crystal  symmetry  case  experiment  functional  remark  highest-frequency Γ mode without LO–TO splitting [cm-1]
PtZrSe4  #10  -  -  PBE+D3(BJ)  without LO-TO splitting  241
C11b molybdenum digermanide  -  +1% biaxial strain in the (001) plane  -  PBEsol  without LO-TO splitting  267
gallium monosulfide  #187  +3% biaxial strain in the (0001) plane, other dimensions held  unstrained GaS (layered hexagonal, P63/mmc): highest zone-centre phonon 359 cm⁻¹ (Raman spectroscopy)  PBE+D3(BJ)  without LO-TO splitting  339
Bi2Te3  -  sheet, -1% biaxial strain in its plane  -  PBE+D3(BJ)  without LO-TO splitting  154
Si2GeSn  P-4m2  -1% biaxial strain in the (110) plane  -  r2SCAN  without LO-TO splitting  387
HfZrO4  P-4m2  +0.5% biaxial strain in the (001) plane  -  PBEsol  without LO-TO splitting  649
germanium(II) selenide  -  nanosheet, -1.5% biaxial strain in its plane  -  PBEsol  without LO-TO splitting  233
indium(II) telluride  #194  +1.5% uniaxial strain along [11-20], other dimensions held  -  r2SCAN+rVV10  without LO-TO splitting  204
hafnium(IV) oxide  #137  -  HfO2 (monoclinic, P21/c): highest zone-centre phonon 774 cm⁻¹ (highest Raman-active mode, Raman spectroscopy)  PBEsol  without LO-TO splitting  668
InCu2ScO4  #12  -  -  LDA  without LO-TO splitting  696
ordered W0.25Mo0.75S2  #25  -  -  GFN1-xTB (tight binding)  doubtful: it relaxed to a cell whose proportions differ from the given one's by over 8%; without LO-TO splitting  429
VTaP2  #25  -  -  PET-MAD-S 1.6 (machine-learned potential)  without LO-TO splitting  394
Al3As2P  #156  -  -  PBEsol  without LO-TO splitting  426
wurtzite zinc monoselenide  #186  -  ZnSe (zincblende, F-43m): highest zone-centre phonon 207 cm⁻¹ (Raman scattering)  PET-OMat-S+D3(BJ) (machine-learned potential)  without LO-TO splitting  218
AgInPCl  P3m1  -  -  PET-OMAD-S+D3(BJ) (machine-learned potential)  without LO-TO splitting  347
CuAu-ordered InGaSb2  P-4m2  +1% biaxial strain in the (001) plane  -  CHGNet 0.3.0 (machine-learned potential)  without LO-TO splitting  123